First-principles data

GaAs, at the lattice parameters of GaP; PBEsol; calculated min. direct gap 1.375 eV [experiment: unstrained GaAs (F-43m): band gap = 1.43 eV (bulk)]
GeSc3SbS7 (P3m1, no. 156); HSE06; calculated min. direct gap 1.802 eV
HfZrSe4, sheet, +2.4% biaxial strain in its plane; PBE; calculated min. direct gap 0.794 eV
Hg2Cd4SeSTe4 (C2, no. 5); HSE06; calculated min. direct gap 0.839 eV
ordered InP0.25As0.75 (Cm, no. 8); HSE03; calculated min. direct gap 0.225 eV
NaCsGeCl6 (F-43m), +0.8% biaxial strain in the (110) plane; PBEsol; calculated min. direct gap 1.459 eV
C-type Sc2O3; PBE0; calculated min. direct gap 6.409 eV [experiment: band gap = 5.9 eV (single crystal)]
cubic GaLaO3, under 4 GPa pressure; GW (G0W0 from PBE); calculated min. direct gap 4.804 eV [experiment: GaLaO3 (Pnma) at ambient pressure: band gap = 4.4 eV]